Simulation summary

With DFT (PBEsol), we obtain for In<sub>3</sub>Ga<sub>2</sub>AlSb<sub>6</sub> [No. 156] (P3m1 chemical order, 0% hetero-pairs) a cell parameter a of 4.477 Å, a c of 21.89 Å, a ρ<sub>calc</sub> of 5.424 g/cm³ and an average nearest-neighbor distance of 2.706 Å.

With DFT (PBEsol), we obtain for ordered Mg<sub>0.5</sub>Zn<sub>0.5</sub>Sn<sub>2</sub>O<sub>5</sub> [No. 38] (biaxial ε<sub>∥</sub> = -1%, (001) plane) a theoretical smallest direct gap of 1.512 eV.

With DFT (PBEsol), we obtain for RuSi<sub>2</sub> [No. 225] (fixed CoSi<sub>2</sub> cell) (remark: without LO-TO splitting) a top zone-centre optical mode of 401 cm^-1.

Calculations on Al2CS [R3m] (+1% uniaxial strain along [1-100]) with HSE06@PBE yield a theoretical smallest direct gap of 2.724 eV.

Calculations on Pb2AlNbO6 [P4/mmm] (+3.6% biaxial strain in the (110) plane) with DFT (PBEsol) yield a cell parameter a of 3.968 Å, a c of 8.081 Å, a ρ<sub>calc</sub> of 8.242 g/cm³, an average nearest-neighbor distance of 2.121 Å, a min. Al–1NN distance of 1.984 Å and a distance from Al to its farthest first-shell neighbor of 2.017 Å.

With rev-vdW-DF2, we obtain for Ge<sub>2</sub>Ga<sub>2</sub>S<sub>5</sub> [No. 164] a cell parameter a of 3.659 Å, a c of 15.00 Å, a ρ<sub>calc</sub> of 4.249 g/cm³ and an average nearest-neighbor distance of 2.525 Å.

Calculations on CoNi<sub>3</sub>CuAl<sub>5</sub> [No. 99] with DFT (LDA) yield a magnetization M of 0.0 μB per atom.

Calculations on Co<sub>2</sub>Ni<sub>2</sub>ZnSn<sub>11</sub> [No. 10] with DFT (PBE) yield a maximum spin magnetic moment on a single atom of 0.000 μB.

Calculations on NiAs-type TiAs [P63/mmc] (+1.6% biaxial strain in the (0001) plane) with DFT (LDA) yield a volume of 17 A^3/atom.

Calculations on chalcopyrite MgSnAs<sub>2</sub> with PET-OMat-S (machine-learned potential) yield a volume of 29 A^3/atom.

With WC, we obtain for B2 CoGa [No. 221] a volume of 12 A^3/atom. When it is measured, the volume is 11.98 Å³/atom (diffraction).

With hybrid DFT (HSE06), we obtain for OsRuAl<sub>4</sub> [No. 12] a theoretical smallest direct gap of 1.168 eV.

Calculations on rock-salt potassium bromide [No. 225] with DFT (PBE) yield a volume of 38 A^3/atom. In experiments on it, the volume is 35.94 Å³/atom (diffraction).

With DFT (PBEsol), we obtain for Pb<sub>2</sub>SiC<sub>2</sub> [No. 160] a theoretical band-gap energy of 0.0 eV.

With CHGNet 0.3.0+D3(BJ) (machine-learned potential), we obtain for nickel dibromide [No. 166] (biaxial ε<sub>∥</sub> = +1.6%, (0001) plane) a strain energy per atom of 2.006 meV/atom and a mean in-plane stress (negative in compression) of 0.851 GPa.

Calculations on Mg<sub>4</sub>AsCl<sub>5</sub> [No. 189] with vdW-DF-cx (remark: doubtful) yield a hole effective mass m<sub>h</sub>* harmonically averaged over directions of 3.760 m₀.

Calculations on Cu<sub>2</sub>PdH<sub>2</sub> [No. 139] with vdW-DF-C09 yield a formation energy from the elements of 0.0 eV atom⁻¹.

With MACE-MPA-0 (machine-learned potential), we obtain for Cu<sub>2</sub>BiGaO<sub>4</sub> [No. 164] (remark: without LO-TO splitting) a top zone-centre optical mode of 628 cm^-1.

Calculations on B3AlP4 [P-4m2] with hybrid DFT (HSE06) yield a theoretical smallest direct gap of 1.268 eV.

With DFT (PBE), we obtain for ordered SnS<sub>0.2</sub>Se<sub>0.4</sub>Te<sub>0.4</sub> [No. 44] ((100) in-plane biaxial strain of +3%, no out-of-plane cell relaxation) (remark: doubtful: the gap is so narrow that the bands may be crossed or inverted) a theoretical smallest direct gap of 0.061 eV.

Calculations on ordered W<sub>0.75</sub>Mo<sub>0.25</sub>SeTe [No. 8] with rSCAN yield a theoretical band-gap energy of 0.7 eV.

Calculations on m-zirconium oxide with SevenNet-0 (machine-learned potential) yield an energy difference ΔE with respect to the fluorite structure of -66.21 meV/atom.

With GW (G₀W₀@PBE), we obtain for cubic perovskite lead titanium oxide (remark: doubtful: the step to a band edge, which was taken from another method's bands, may not hold here) a theoretical band-gap energy of 3.0 eV.

With DFT (PBE), we obtain for CaAgCoAs<sub>2</sub> [No. 119] ((001) in-plane biaxial strain of -1.5%, no out-of-plane cell relaxation) an average nearest-neighbor distance of 2.652 Å, a min. Co–1NN distance of 2.519 Å and a distance from Co to its farthest first-shell neighbor of 2.519 Å.